First-principles data

| formula | symmetry | case | method | remark | result | experimental value |
|---|---|---|---|---|---|---|
| cubic V-Cr compound V3Cr | #225 | - | DFT-LDA | - | bulk elastic modulus 230 GPa | - |
| YScHf | I4mm | - | DFT (PBEsol) | - | frequency of the lowest Γ-point optical mode (negative values denote imaginary frequencies) 95.00 cm-1; ρab (phonon-limited, 300 K) 83.74 μΩ cm; phonon-limited resistivity along the c axis at room temperature 144.8 μΩ cm; λ 0.965; electron mean free path at room temperature 1.586 nm | - |
| trigonal gallium aluminum nitride (GaAl3N4) | #156 | external pressure of 10 GPa | hybrid DFT (HSE06) | - | theoretical lowest direct band-gap energy E_dir 5.095 eV | Al0.75Ga0.25N (alloy, wurtzite, P63mc): band gap = 5.25 eV (film, 300 K, deep-UV photoluminescence) |
| monoclinic H2HgF4 | #12 | external pressure of 1.5 GPa | r2SCAN+D3(BJ) | - | theoretical VBM–CBM gap 3.0 eV | - |
| zinc metagermanate ilmenite | - | under biaxial strain of +1.2% in the (0001) plane | DFT (PBEsol) | - | theoretical lowest direct band-gap energy E_dir 2.371 eV | - |
| hexagonal Ta-Rh-Fe compound TaRhFe | #194 | - | WC | doubtful: it includes the strain energy of another functional's geometry | E_form -0.3 eV atom⁻¹ | - |
| tetragonal Co2La2GeSi | #99 | - | DFT (r2SCAN) | - | lattice parameter a 4.142 angstrom; length of lattice vector c 7.140 angstrom; mass per unit volume 6.729 g/cc; average distance from each atom to its closest neighbor 2.574 angstrom | - |
| orthorhombic Ti-Ru-Cu compound Ti4Ru3Cu | #47 | - | WC | doubtful: it includes the strain energy of another functional's geometry | E_form -0.6 eV atom⁻¹ | - |
| rhombohedral NaSbSSe | #160 | - | PET-OMAD-S (machine-learned potential) | - | cell volume per atom 24 Å³ per atom | - |
| tetragonal zirconium platinum gallium antimonide (Zr2Pt2GaSb) | #122 | +2.4% axial strain along [110] at fixed cross-section | DFT (PBEsol) | doubtful | static relative permittivity 22 | - |
| monoclinic NaIBr2 | #12 | - | DFT (PBEsol) | doubtful | static relative permittivity 8 | - |
| triclinic Ga2MgTe3Se | #1 | - | DFT-LDA | - | CBM effective mass 0.15 m0 | - |
| orthorhombic In4GaP2As3 | #44 | under biaxial strain of +3% in the (001) plane | DFT (PBEsol) | - | strain energy 11.40 meV/atom; average in-plane stress (tensile positive) 2.277 GPa | - |
| Al8P5Sb3 | Pm | - | DFT (r2SCAN) | - | frequency of the lowest Γ-point optical mode (negative values denote imaginary frequencies) 48.91 cm-1 | - |
| trigonal Ga3AlO4F4 | #156 | - | HSE06+D3(BJ) | - | theoretical lowest direct band-gap energy E_dir 5.058 eV; reciprocal of the direction-averaged inverse hole effective mass 2.303 m0; polycrystalline shear modulus in the Voigt-Reuss-Hill approximation 71.80 GPa; Young's modulus E in the Hill approximation 189.4 GPa; c11 289.6 GPa; c12 187.7 GPa | - |
| tetragonal Mo-Al compound MoAl3 | #123 | - | r2SCAN+SOC | doubtful | average DOS within approximately ±0.2 eV of the Fermi level 0.490 states/eV per atom; Fermi-surface average of vF 5.572 10⁵ m/s | - |
| tetragonal Ag-Al compound Ag5Al | #123 | external pressure of 6 GPa | PET-MAD-S 1.6 (machine-learned potential) | without LO-TO splitting | ω_max(Γ) 280 cm-1 | - |
| trigonal PtLaSbO6 | #149 | - | DFT (r2SCAN) | without LO-TO splitting | ω_max(Γ) 678 cm-1 | - |
| ZrVB4 | P6/mmm | 1 + 1 superlattice | rev-vdW-DF2 | - | theoretical VBM–CBM gap 0.0 eV | - |
| rhombohedral mercury zinc sulfide (HgZn2S3) | #160 | - | DFT (PBEsol) | without LO-TO splitting | ω_max(Γ) 335 cm-1 | - |
| Fe2CoGe | P4/mmm | on the lattice of Fe2SiGe | DFT (r2SCAN) | doubtful; without LO-TO splitting | ω_max(Γ) 343 cm-1 | - |
| K2PbSnAs2 | P3m1 | - | DFT (PBEsol) | - | frequency of the lowest Γ-point optical mode (negative values denote imaginary frequencies) 31.79 cm-1 | - |
| triclinic In3AlP2AsSb | #1 | +2% axial strain in the [010] direction | hybrid DFT (HSE06) | - | frequency of the lowest Γ-point optical mode (negative values denote imaginary frequencies) 62.56 cm-1 | - |
| TaPt | P4/nmm | - | DFT-LDA | - | average DOS within approximately ±0.2 eV of the Fermi level 0.479 states/eV per atom; Fermi-surface average of vF 5.513 10⁵ m/s | - |